Simulation summary

When the (001) surface of Si (C2/m) (4.7 Å film, hydrogen-capped) is calculated with PBEsol, the E_vac − E_VBM is 5.22 eV.

We ran PBE on the (100) surface of CdHg4Te5 (I-4m2) (9.4 Å film) and found that its E_vac − E_VBM is 5.03 eV.

When trigonal Zn3S2Se(11-20) surface (No. 156) (t_film = 5.8 Å) is calculated with PBEsol, the E_vac − E_VBM is 5.88 eV.

We ran PBE on the (110) surface of AlSb (F-43m) (6.6 Å film) and found that its E_vac − E_VBM is 4.90 eV. When it is measured, the ionisation energy is 5.22 eV ((110) face).

When trigonal ordered Sn0.25Ge0.75(10-10) surface (No. 164) (d_slab = 7.2 Å, hydrogen termination) is calculated with PBEsol, the E_vac − E_VBM is 4.39 eV.

We ran LDA on trigonal ordered ZnS0.5Se0.5(11-20) surface (No. 156) (t_film = 5.8 Å) and found that its E_vac − E_VBM is 6.27 eV.

When trigonal ordered CdS0.5Te0.5(11-20) surface (No. 156) (t_film = 8.7 Å) is calculated with PBEsol, the E_vac − E_VBM is 5.58 eV.

When orthorhombic SiO2(1 1 0) surface (No. 20) (t_film = 13.0 Å) is calculated with rev-vdW-DF2, the E_vac − E_VBM is 6.49 eV. In the lab, SiO2 (amorphous) shows an ionisation energy of 9.4 eV.